Sc2CuSi2 (space group C2/m), (20-1) surface | DFT-r2SCAN | work function: 3.24 eV
CuY3 (space group Pnma, no. 62) | DFT-r2SCAN | bulk modulus B_0: 48 GPa
Li4Sr3P4 (space group Immm) | r²SCAN+rVV10 | crystal density: 3.17 g/cm³ | decomposition energy ΔE_d (compound minus competing phases): -15 meV/atom | cohesive energy E_c: 3.51 eV atom⁻¹
Ag3F14Hf2 (space group C2/m, no. 12) | DFT-r2SCAN | crystal density: 5.50 g/cm³ | decomposition energy ΔE_d (compound minus competing phases): 27 meV/atom | cohesive energy E_c: 4.52 eV atom⁻¹
BeOs3Ti4 (space group Im-3m, no. 229), (321) facet | DFT-r2SCAN | E_surf: 3.09 J m⁻²
Ca4SeS3 (space group Pm-3m) | diffusion Monte Carlo on cohesion (with LDA's fixed nodes) | DMC atomization energy per atom: 4.71 eV atom⁻¹
S2SeY2 (space group Immm, no. 71) | G₀W₀@r²SCAN (with r²SCAN's spin-orbit coupling added) | calculated G0W0+SOC direct band gap: 3.64 eV | calculated ΔE_g (direct minus fundamental, SOC-corrected G0W0): 0.44 eV
γ-Nb5Si3 | DFT-r2SCAN | volume: 16.2 Å^3/atom [observed: Nb5Si3 (I4/mcm): volume 15.91 Å³/atom (diffraction)]
defect chalcopyrite CdGa2Te4 (space group I-4, no. 82) | DFT-r2SCAN | modulus of rigidity (G): 17.6 GPa | Young's modulus: 44.3 GPa
ilmenite-type MnGeO3 (space group R-3) | PBEsol+DMFT at 600 K, paramagnetic | largest unscreened (instantaneous) local moment along one axis within DMFT: 4.87 μB | largest long-time local moment (z component, paramagnetic DMFT): 4.85 μB | paramagnetic DFT+DMFT gap: 3.81 eV
CdCuP (space group F-43m, no. 216), (210) facet | DFT-r2SCAN (remark: perhaps lowered by a distortion) | E_surf: 0.38 J m⁻²
Fe5Co (space group Cmmm), (131) surface | DFT-r2SCAN | work function: 4.92 eV